First-principles data

compound	symmetry	system	theory	calculated E_gap [eV]	measured
SrCuF6	C2/m	on the lattice of CaCuF6	WC	0.00	-
In4Al2N5Sb	P3m1	-	TPSS	0.00	-
Nb2MoWS6Se2	P1	-3% biaxial strain in the (001) plane, other dimensions held	r2SCAN+D3(BJ)	0.00	-
PbSnO3	C2/m	-0.75% biaxial strain in the (001) plane	HSE06	3.02	unstrained PbSnO3 (Fd-3m): band gap 2.8 eV (powder, UV-vis diffuse reflectance)
NiAgPd2In2	P3m1	+2% biaxial strain in the (11-20) plane	PBEsol	0.00	-
GaBN2	R3m	-	HSE06	4.12	-
HfTa2Fe3	P4/mmm	-	HSE06	0.00	-
SiH2F2	C2/c	-	evGW0@r2SCAN	11.24	-